Crystal & Symmetry & Functional & Remark & Result & experiment \\
\hline
Tl$_{2}$O & No. 164 & r2SCAN+rVV10 & - & theoretical VBM–CBM gap 0.63 eV & - \\
Sr$_{2}$LaCoO$_{5}$ & No. 5 & r2SCAN+U & - & V/N 14.4 Å³/atom & - \\
Tm$_{2}$YbS$_{4}$ & No. 62 & r2SCAN meta-GGA & - & formation energy per atom -2.43 eV per atom & - \\
CrGeTe$_{3}$ & No. 148 & r2SCAN+rVV10 & - & magnetic moment 0.60 μB per atom & net moment 0.6 μB/atom (roughly, at 2 K, by SQUID magnetometry, on a single crystal) \\
Ni$_{2}$In$_{2}$O$_{5}$ & No. 147 & r2SCAN+U & - & formation energy per atom -1.54 eV per atom & - \\
Cd$_{3}$Fe$_{9}$O$_{16}$ & No. 6 & r2SCAN+U & - & magnetic moment 0.00 μB per atom & - \\
CrV$_{2}$O$_{7}$(100) surface & No. 119 & r2SCAN meta-GGA & perhaps lowered by a distortion & surface energy σ 0.27 J/m2 & - \\
CsTlCrGeBr$_{6}$ & No. 87 & r2SCAN+rVV10 & - & theoretical VBM–CBM gap 0.00 eV & - \\